DFT results

1. cubic boron arsenide (space group #216): HSE06 computed bandgap energy 1.82 eV; vs measured: band gap 1.82 eV (cubic (zinc blende), single crystal, 300 K, UV-visible absorption)
2. orthorhombic KGd₄H₃Br₈ (space group #25): HSE06 computed bandgap energy 1.06 eV
3. monoclinic Pd₅Ag₂Si₃ (space group #11), no spin: r2SCAN computed bandgap energy 0.00 eV
4. orthorhombic K₅NaHg₃PbSn₂ (space group #38): HSE06 with spin-orbit coupling computed bandgap energy 0.16 eV
5. SnNbF6 (space group P-1): HSE06+D3 computed bandgap energy 1.99 eV
6. ZnGaAsPo (space group R3m): r2SCAN computed bandgap energy 0.00 eV
7. monoclinic Mg₃Ti₃O₈ (space group #12): r²SCAN+U computed bandgap energy 0.99 eV
8. LiAgFeNbO5 (space group C2): HSE06 computed bandgap energy 3.06 eV
9. cubic CsNbN₂ (space group #227): HSE06 computed bandgap energy 2.60 eV
10. orthorhombic MgGaNOF₆ (space group #46): GW (G₀W₀@HSE06) computed bandgap energy 8.46 eV
11. rhombohedral Ba₂PI (space group #166): HSE06 computed bandgap energy 1.98 eV
12. monoclinic CoPd₅Si₂ (space group #11): r2SCAN computed bandgap energy 0.00 eV
13. orthorhombic Ru₂Si (space group #62): r2SCAN computed bandgap energy 0.00 eV
14. Li6MnO4 (space group P-42m): r²SCAN+U computed bandgap energy 3.55 eV
15. tetragonal Al₂AsP (space group #122): HSE06 computed bandgap energy 2.15 eV
16. orthorhombic Al₂SiO₅ (space group #58): HSE06 computed bandgap energy 6.86 eV; vs measured: band gap 9.2 eV (andalusite, 300 K, normal-incidence specular reflectance)
17. Mg3Sb2S (space group P-6m2): rev-vdW-DF2 computed bandgap energy 0.00 eV
18. orthorhombic BaTaAg (space group #51): r2SCAN computed bandgap energy 0.00 eV
19. tetragonal Be₃As₄Se (space group #115): HSE06 computed bandgap energy 0.73 eV
20. rocksalt strontia: DD-r²SCANH with spin-orbit coupling computed bandgap energy 6.11 eV; vs measured: band gap 5.7 eV
21. monoclinic ZnIn₂SiN₄ (space group #7): r2SCAN computed bandgap energy 1.39 eV
22. orthorhombic CaW₂O₆ (space group #31): r²SCAN+U computed bandgap energy 0.41 eV
23. cubic LuRu (space group #221): r2SCAN computed bandgap energy 0.00 eV
24. monoclinic Cu₃SiO₅ (space group #11): r2SCAN computed bandgap energy 0.75 eV